MgAl2O4 (space group Cmcm), +1% uniaxial strain along [001], other dimensions held
functional: AM05
theoretical smallest valence-to-conduction band gap at the same k-point: 4.979 eV

Bi₂O₃ (bismuth sesquioxide) (space group R3̄c)
functional: LC-ωPBE
theoretical smallest valence-to-conduction band gap at the same k-point: 8.651 eV
observed: Bi2O3 (β, tetragonal, P-421c): band gap 2.58 eV

Ca1 Mg2 P2 (space group P3̄m1), -3.6% [0001] uniaxial strain, lateral dimensions fixed
functional: MN15-L
theoretical smallest valence-to-conduction band gap at the same k-point: 2.829 eV

As1 Ge1 Se1 (space group Pnna), +2.25% [010] uniaxial strain, lateral dimensions fixed
functional: rVV10
theoretical smallest valence-to-conduction band gap at the same k-point: 1.024 eV

As1 Ga4 P1 Sb2 (space group R3m), pressure: 3 GPa
functional: HSE06 hybrid DFT
remark: doubtful
theoretical smallest valence-to-conduction band gap at the same k-point: 0.207 eV

ScIn2AlN4 (space group Amm2), at 15 GPa
functional: r2SCANh
theoretical smallest valence-to-conduction band gap at the same k-point: 2.693 eV

Lu1 N2 O1 Ta1 (space group Pmc2₁)
functional: HSE06 hybrid DFT
theoretical smallest valence-to-conduction band gap at the same k-point: 3.123 eV

Al1 B1 N2 (space group Cm), pressure: 1.5 GPa
functional: mTASK
theoretical smallest valence-to-conduction band gap at the same k-point: 5.306 eV

As3 In5 P2 (space group I4̄m2)
functional: r2SCAN+D4
theoretical smallest valence-to-conduction band gap at the same k-point: 0.480 eV
observed: As3 In5 P2 (alloy, F-43m): band gap 0.79 eV (film, 77 K, photoluminescence)

Al6 As5 Sb1 (space group P4̄m2), pressure: 3 GPa
functional: DFT-LDA
theoretical smallest valence-to-conduction band gap at the same k-point: 0.943 eV

B2 Ba1 Ca1 O5 (space group C2)
functional: HSE06 hybrid DFT
theoretical smallest valence-to-conduction band gap at the same k-point: 6.499 eV

SrCaNI (space group P-3m1), -1% biaxial strain in the (0001) plane
functional: AM05
theoretical smallest valence-to-conduction band gap at the same k-point: 2.142 eV

Al2 B1 In1 P4 (space group R3m), pressure: 16 GPa
functional: HSE06 hybrid DFT
theoretical smallest valence-to-conduction band gap at the same k-point: 0.919 eV

Pb1 S1 Se1 Sn1 (space group R3m)
functional: B3PW91
theoretical smallest valence-to-conduction band gap at the same k-point: 0.699 eV

Al1 B2 N3 (space group Imm2)
functional: WC
theoretical smallest valence-to-conduction band gap at the same k-point: 3.258 eV

Al2 Ga1 N4 Sc1 (space group P4̄2m), +1.5% biaxial strain parallel to (001), zero out-of-plane strain
functional: r2SCAN+rVV10
theoretical smallest valence-to-conduction band gap at the same k-point: 3.653 eV